Simulation summary

We ran r²SCAN on the (132) surface of Mg5Pd6Si [Cmmm] and found that its surface energy is 1.1 J/m2.
We ran r²SCAN on Ge2IrNi9 [Cmmm, no. 65] and found that its formation energy is -0.1 eV/atom.
When AuCu16O32Y7 [P1, no. 1] is calculated with HSE06, the density is 6.34 g/cm³ and the energy above competing phases is 68 meV/atom.
When BaKO6TaZr [F-43m, no. 216] is calculated with r²SCAN, the density is 6.53 g/cm³, the energy above competing phases is -15 meV/atom and the cohesive energy is 6.64 eV/atom.
We ran r²SCAN+rVV10 on Al3Ge4Hf6Si3Te2 [I-4m2, no. 119] and found that its volume is 18 Å³/atom.
When PtRe3Ti5 [P3m1, no. 156] is calculated with LDA, the net magnetic moment is 0.0 μB/atom.
We ran PBEsol on the (1 1 0) face of Au3CuTi4 [P4mm, no. 99] and found that its surface energy is 1.8 J/m2.
When Ca3MgO [Pm-3m, no. 221] is calculated with r²SCAN, the bulk modulus is 44 GPa.
We ran HSE06 on AsB6N4 [P-3, no. 147] and found that its calculated band gap is 0.0 eV.
We ran r²SCAN on CdO28Si8TcY6 [P1, no. 1] and found that its volume is 13 Å³/atom.
We ran r²SCAN on S16Ta24Tl3 [P-1, no. 2] and found that its surface energy of the lowest termination of the easiest face is 0.12 J/m² and its work function of the lowest termination of the easiest face is 4.90 eV.
We ran an optimally tuned hybrid (PBE-based) on As2Cd [I4122, no. 98] and found that its tuned share of exact exchange at short range is 22.4 % and its spread of the Wannier function that it's tuned on is 4.38 Å².
We ran r²SCAN on the (01-12) face of CuNiSn2 [P-3m1, no. 164] (nonmagnetic calculation) and found that its surface energy is 1.2 J/m2.
When Ni5Al6 [Cmcm] (slab: large) is calculated with r²SCAN, the adsorption energy of H2O by r2SCAN is -0.57 eV, the adsorption energy of NH3 by r2SCAN is -0.90 eV and the adsorption energy of H2O less that of NH3 by r2SCAN is 0.33 eV.
When CsGd2AlTa2O10 [P21/c] is calculated with r²SCAN+rVV10, the bulk modulus is 101 GPa.
We ran DD-r²SCANH on AlLiO2 [Fd-3m, no. 227] and found that its calculated band gap is 10.5 eV.
We ran HSE06 on MgPRb [P4/nmm, no. 129] and found that its formation energy is -0.7 eV/atom.
We ran r²SCAN on the (10-14) surface of CaHfN2 [R-3m] and found that its ionization energy is 3.4 eV.
We ran HSE06 on B2MgO24Si10 [Cm, no. 8] and found that its calculated band gap is 6.8 eV.
We ran HSE06 on InO6Sc3 [Pcca, no. 54] and found that its formation energy is -3.2 eV/atom.
When Co3Cs8FeN14ReW3 [P1, no. 1] is calculated with r²SCAN, the largest atomic moment is 2.74 μB and the magnetisation is 0.00 T.
We ran HSE06 on Al2GaTe3 [Cmc21, no. 36] and found that its calculated least direct gap is 2.26 eV.
When C13Hf11Sc3 [R-3m, no. 166] is calculated with PBEsol, the shear modulus is 163 GPa and the Young's modulus is 390 GPa.
When AlPt2Zn [I4/mmm, no. 139] is calculated with r²SCAN+rVV10, the net magnetic moment is 0.0 μB/atom.
When MgP2Si [P-4m2, no. 115] is calculated with r²SCAN, the formation energy is -0.4 eV/atom.
When C3NbP2Ta3 [P2/m, no. 10] is calculated with r²SCAN, the net magnetic moment is 0.0 μB/atom.
We ran HSE06 on AcF5K2 [Cmcm, no. 63] and found that its calculated least direct gap is 8.08 eV and its calculated band gap with spin-orbit coupling is 7.90 eV.
When the (0 0 1) face of B6CuNi5 [Amm2, no. 38] (nonmagnetic calculation) is calculated with r²SCAN, the surface energy is 1.8 J/m2.
When Al2O4V [Imma, no. 74] is calculated with r²SCAN, the bulk modulus is 218 GPa.
When the (0001) surface of CaC6 [R-3m] is calculated with r²SCAN+rVV10, the surface energy is 0.6 J/m2.
We ran r²SCAN on Pt3Ag [R-3m] and found that its shear modulus is 56 GPa and its Young's modulus is 154 GPa.
When Na3InSb2 [Ibam] is calculated with r²SCAN+rVV10, the volume is 29 Å³/atom. Experiment gives Na3InSb2 (P21/c) a volume of 28.38 Å³/atom (diffraction).